Calculated properties

## Ge₂Sb₂Se₅ (P3̄m1, #164), free-standing 2D crystal, 1 layer
r2SCAN+rVV10 results
⟨dNN⟩: 2.788 Å
thickness d from the bottommost to the topmost atom: 13.34 Å
lattice parameter along the a axis: 3.990 Å

## wurtzite InN (P63mc), (11-20) surface, 8.8 Å film
PBE results
theoretical bandgap: 0.40 eV
experiment: bulk InN (P63mc): band gap = 0.71 eV (10 K)